| Formula | Symmetry | System | Theory | Remark | Result | measured |
|---|---|---|---|---|---|---|
| CdI2-type hafnium disulfide | - | - | rev-vdW-DF2 | - | magnetization M 0.00 Bohr magnetons per atom | - |
| Ti₂Cu₃ | #129 | - | PBEsol | the magnetic order is undecided | highest magnetic moment on any atom 0.26 μ_B; saturation magnetic polarisation J_s 0.00 T; magnitude of the spin polarization at the Fermi level 0.00 %; energy by which FM order is favored over the best competing order -2 meV per magnetic atom | - |
| In2GeTe | I-42d | (001) surface | r²SCAN+rVV10 | - | E_surf 0.70 J/m^2 | - |
| CuInGeSe₄ | #82 | - | r²SCAN+rVV10 | - | ρ 5.35 g/cm^3; decomposition energy ΔE_d (compound minus competing phases) -4 meV per atom; cohesive energy 3.54 eV per atom | - |
| Cu₆I₅Br | #8 | - | r²SCAN+rVV10 | - | mean atomic volume 26.0 Å^3/atom | - |
| Sc₅AlSe₄ | #87 | - | the RPA on formation and cohesion (on r²SCAN's orbitals) | - | formation energy from exact exchange plus RPA correlation (EXX+RPA) -1.45 eV per atom; E_coh (RPA) 4.69 eV per atom | - |
| Ta₃Fe₈Ga | #156 | - | r2SCAN | - | incompressibility 181 GPa | - |
| Li₂BaSiTe₄ | #121 | - | r²SCAN+rVV10 | - | E_form -1.05 eV per atom | - |
| CaCuBi | P63/mmc | (10-13) surface | r2SCAN | - | work function 3.06 eV | - |
| Ca₂Ga₂O₅ | #46 | - | derived from r²SCAN and from the RPA on formation and cohesion (on r²SCAN's orbitals) | - | discrepancy in energy of formation between the random-phase approximation and the exchange-correlation functional 0.037 eV per atom | - |
| NiB | Cmcm | temperature: 1600 | PET-MAD | - | CTE anisotropy Δα (max − min over a, b and c) between 300 K and 1600 K, from MD using a universal MLIP 0.4 10⁻⁶/K | - |
| ScTi₂Co₃ | #123 | - | PBEsol | the magnetic order is undecided | highest magnetic moment on any atom 0.59 μ_B; saturation magnetic polarisation J_s 0.21 T; magnitude of the spin polarization at the Fermi level 5 %; energy by which FM order is favored over the best competing order 0.0 meV per magnetic atom | - |
| LaAl | Cmcm | (100) surface | r2SCAN | - | E_surf 1.06 J/m^2 | - |
| RhSbS | #198 | - | r²SCAN+rVV10 | - | mean atomic volume 18.4 Å^3/atom | - |
| Ba₂PtH₆ | #64 | - | r2SCAN | - | ρ 6.07 g/cm^3; decomposition energy ΔE_d (compound minus competing phases) -21 meV per atom; cohesive energy 3.31 eV per atom | - |
| CaNi₂SiAs | #107 | - | r²SCAN+DMFT at 600 K with a fixed double counting, paramagnetic | - | paramagnetic DMFT band gap 0.0 eV; correlation-induced mass enhancement calculated with DMFT 1.22 | - |
| Ag2PdO2 | Immm | - | HSE06 with spin-orbit coupling | - | calculated energy band gap 1.10 eV | - |
| ZrMn₆Ga₂Sn₄ | #191 | - | r²SCAN+DMFT at 600 K with a fixed double counting | - | magnetic-ion PDOS normalized to the total DOS at the poorer DMFT gap edge (0 when the gap is absent or determined by a wide band) 0.00 % | - |
| Zr₅CdPb₃ | #193 | - | r2SCAN | - | magnetization M 0.00 Bohr magnetons per atom | - |
| ordered Cd₀.₂Zn₀.₈S | #156 | - | HSE06 | - | calculated energy band gap 2.57 eV | Cd0.2Zn0.8S (alloy, F-43m): band gap 3.25 eV (film, 190 nm, optical absorption) |
| V₃Mo₂B₆ | #65 | - | the RPA on the bulk modulus (on r²SCAN's orbitals) | - | RPA bulk modulus 291 GPa | - |
| Mn₃GaC | #221 | - | PBEsol+DMFT at 600 K with a fixed double counting, paramagnetic | - | paramagnetic DMFT band gap 0.0 eV; largest DMFT instantaneous on-site magnetic moment (z component) 2.99 μ_B; maximum persistent local moment μ_loc (one Cartesian component, paramagnetic DMFT) 2.51 μ_B | - |
| Fe₃Al₂Sn₄ | #63 | - | r2SCAN | - | E_form 0.21 eV per atom | - |
| layered antiperovskite Li7O2Br3 | I4/mmm | - | diffusion Monte Carlo on cohesion (with LDA's fixed nodes, against r²SCAN) | - | cohesive energy correction ΔE_coh from diffusion quantum Monte Carlo 0.08 eV per atom | - |
| Ni₂FeO₂(BO₃) | #55 | - | r²SCAN+U | - | magnetization M 0.33 Bohr magnetons per atom | - |
| KGe2N3 | Cmc21 | - | AFQMC on cohesion (against r²SCAN) | - | auxiliary-field quantum Monte Carlo correction to the cohesive energy 0.10 eV per atom | - |
| ZrTi₂Ga₄ | #139 | - | r2SCAN | - | magnetization M 0.00 Bohr magnetons per atom | - |
| LiBiGeTe₃ | #156 | - | r²SCAN+D4 | - | ρ 6.42 g/cm^3; decomposition energy ΔE_d (compound minus competing phases) 46 meV per atom | - |
| aluminum selenide | #167 | - | r2SCAN | - | shear modulus μ 44.6 GPa; Young's modulus E 114 GPa | - |
| CeCrN₂ | #62 | - | r2SCAN | - | calculated direct band gap 0.38 eV; calculated energy gap including spin-orbit interaction 0.34 eV | - |
| BaLaZnRuO₆ | #1 | - | the RPA on the spins' coupling (on r²SCAN+U's orbitals) | - | FM stabilisation energy in the random-phase approximation (RPA) -19 meV per magnetic atom | - |
| perovskite scandium chromite | - | - | HSE06 | - | mean atomic volume 9.9 Å^3/atom | - |